{"compound": "lithium peroxide", "space_group": "C2/m", "method": "QSGW", "computed energy band gap [eV]": 8.0, "measured": "LiO (P63/mmc): optical gap 3.0 eV (powder, 295 K, UV/Vis diffuse reflectance)"}
{"compound": "AuAgPt2Zr8", "space_group": "I4/mmm", "method": "PBEsol", "computed energy band gap [eV]": 0.0}
{"compound": "CuCoLaCa", "space_group": "Amm2", "method": "PBEsol", "computed energy band gap [eV]": 0.0}
{"compound": "In2GeSTe2", "space_group": "Fmm2", "method": "HSE06", "computed energy band gap [eV]": 0.0}
{"compound": "In3P2Sb", "space_group": "I-4m2", "system": "at p = 1 GPa", "method": "B3LYP", "computed energy band gap [eV]": 0.9}
{"compound": "Ba5In", "space_group": "P4/mmm", "system": "+2.4% biaxial strain in the (100) plane", "method": "HSE06", "computed energy band gap [eV]": 0.0}
{"compound": "IrLu", "space_group": "P63/mmc", "system": "+1.2% [0001] uniaxial strain", "method": "LDA", "computed energy band gap [eV]": 0.0}
{"compound": "In4P3As", "space_group": "P-43m", "system": "using the In4P3Sb cell parameters", "method": "r2SCANh", "computed energy band gap [eV]": 0.9}
{"compound": "Al2AgNi", "space_group": "R3m", "method": "HSE12s+SOC", "computed energy band gap [eV]": 0.0}
{"compound": "Al3Cu4Mo", "space_group": "P4/mmm", "method": "HSE06", "computed energy band gap [eV]": 0.0}
{"compound": "WMoCuAl9", "space_group": "P312", "method": "r2SCAN+SOC", "computed energy band gap [eV]": 0.0}
{"compound": "Na2KSbSeS3", "space_group": "Cm", "method": "evGW@r2SCAN", "computed energy band gap [eV]": 4.4}
{"compound": "RuInAgH6", "space_group": "P312", "method": "DD-PBE0", "computed energy band gap [eV]": 1.4}
{"compound": "Cd2HgSTe2", "space_group": "I-4m2", "method": "PBEsol0", "computed energy band gap [eV]": 1.3}
{"compound": "silver tantalate", "space_group": "R-3", "method": "BLYP", "computed energy band gap [eV]": 2.4}
{"compound": "Sr4SbBiO", "space_group": "I4mm", "system": "using the Ba4SbBiO cell parameters", "method": "LAK", "computed energy band gap [eV]": 1.1}
{"compound": "Cu2SrSiAs", "space_group": "I4mm", "method": "LDA", "computed energy band gap [eV]": 0.0}
{"compound": "InB3N4", "space_group": "Cm", "method": "revTPSS", "computed energy band gap [eV]": 0.6}
{"compound": "Lu2MgSiO6", "space_group": "R-3", "method": "RS-DDH", "computed energy band gap [eV]": 7.8}
{"compound": "CdZn3S2Se2", "space_group": "Amm2", "method": "DD-r2SCANH+SOC", "computed energy band gap [eV]": 2.7}
{"compound": "HgZnS2", "space_group": "Pna21", "system": "+1% biaxial strain in the (001) plane", "method": "PBEsol", "computed energy band gap [eV]": 0.7}
{"compound": "AlN", "space_group": "P42/mnm", "system": "-2% biaxial strain in the (110) plane", "method": "HSE06", "computed energy band gap [eV]": 5.4, "measured": "AlN (phase not stated): band gap 6.0 eV (gate dielectric)"}
{"compound": "ZrOHI", "space_group": "R-3m", "system": "at 2 GPa", "method": "rVV10", "computed energy band gap [eV]": 2.0}
{"compound": "SnSi4", "space_group": "Imma", "method": "HSE06", "computed energy band gap [eV]": 0.0}